Ba₂NiIrO₆ (C2/m, #12) (pH: 14) was studied in a Pourbaix diagram (r2SCAN+U, with tabulated energies of ions and oxides), where its ΔG_pbx (pH 14, 1.23 V) equals 0.07 eV atom⁻¹, its fraction of non-O, non-H atoms dissolved or released as gas at pH 14 and 1.23 V equals 50 % and its Pilling–Bedworth ratio for the O-containing solids formed at pH 14 and 1.23 V equals 0.5.
Within a Pourbaix diagram (r2SCAN+U, with tabulated energies of ions and oxides), CsNiO₂ (P1̄, #2) (pH: 14) is found to have a ΔG_pbx (pH 14, 1.23 V) of 0.40 eV atom⁻¹, a fraction of non-O, non-H atoms dissolved or released as gas at pH 14 and 1.23 V of 100 % and a Pilling–Bedworth ratio for the O-containing solids formed at pH 14 and 1.23 V of 0.0.